Simulation summary

crystal  space group  case  functional  remark  result  experiment
monoclinic Fe2Al2Se5  Cm  -  r2SCAN+U+rVV10  -  computed least direct gap 1.47 eV  -
orthorhombic RbCuZrTe3  Cmcm  -  r2SCAN+rVV10  -  volume 30.4 Å³ per atom  -
orthorhombic Ti2Sn3  Cmce  (101) face  DFT (r2SCAN)  -  work function 4.31 eV  -
monoclinic Ta3O6N  Cm  Zr_Ta  the study of a defect (r2SCAN, against HSE06's band edges)  -  defect's formation energy in mid-gap, under the growth that favours it 1.86 eV  -
orthorhombic Sr2CdAs2  Cmc21  -  DFT (r2SCAN)  -  bulk modulus 43 GPa  -
monoclinic ScHf3Si4  Pm  -  r2SCAN+rVV10  -  bulk modulus 148 GPa  -
tetragonal RbPd4S2  P42/mnm  -  DFT (r2SCAN)  -  net moment 0.00 μB per atom  -
Sr3Ir2O7  P2/c  -  DFT (r2SCAN)  -  energy of formation -2.02 eV per atom  -
monoclinic Zr2V3Si4  P21/c  -  DFT (r2SCAN)  -  energy of formation -0.83 eV per atom  -
L10 PdAg  P4/mmm  -  DFT (r2SCAN)  -  density 11.12 g/cm³; energy above competing phases 16 meV/atom; cohesive energy 3.55 eV/atom; states at Fermi level 0.37 per eV per atom  -
tetragonal ordered Mg0.5Cd0.5S  P-4m2  -  hybrid DFT (HSE06)  -  computed least direct gap 3.15 eV; computed band gap with spin-orbit coupling 3.12 eV  -
monoclinic Y2W2O7  C2/m  element: O, u: W 1.5  r2SCAN+U with 1.5 eV on W  -  energy of a vacancy of O in a face 3.70 eV  -
Mg16PS15  Fmm2  (111) surface  DFT (r2SCAN)  -  surface energy 0.62 J/m²  -
orthorhombic OsTe2  Pnnm  -  hybrid DFT (HSE06)  -  computed least direct gap 1.58 eV; computed band gap with spin-orbit coupling 1.06 eV  -
orthorhombic KFeO2  Immm  -  r2SCAN+U  -  largest atomic moment 3.69 μB; magnetisation 0.00 T; lead of parallel spins over the best other order -176 meV per magnetic atom  KFeO2 (Pbca): ordered moment 3.91 μB (for Fe, neutron powder diffraction)
rhombohedral Zr5Sn2C3  R-3m  (01-12) face  DFT-PBEsol  -  work function 3.77 eV  -
cubic CaAcTl2  Fm-3m  -  DFT (r2SCAN)  -  bulk modulus 41 GPa  -
orthorhombic Cs2MgTe2  Ibam  -  r2SCAN+rVV10  -  energy of formation -1.29 eV per atom  -
monoclinic Nd2O2(O2)  C2/m  -  DFT (r2SCAN)  -  volume 14.6 Å³ per atom  -
monoclinic TiNb4C4  C2/m  -  DFT (r2SCAN)  -  shear modulus 164 GPa; Young's modulus 401 GPa  -
tetragonal CuIn7Ga8Sb16  I-42m  -  r2SCAN+rVV10  -  volume 30.7 Å³ per atom  -
orthorhombic TbCoO3  Pnma  -  hybrid DFT (HSE06)  4f levels left out  computed least direct gap 3.16 eV  -
rhombohedral Ti2VMo2  R-3m  (01-18) face  DFT (r2SCAN)  -  work function 4.12 eV  -
monoclinic P4O7  P21/c  -  an optimally tuned hybrid (PBE-based)  -  computed excess of the least direct gap over the band gap, by the optimally tuned hybrid 0.14 eV; tuned share of exact exchange at short range 45.7 %; spread of the Wannier function that it's tuned on 1.89 Å²  -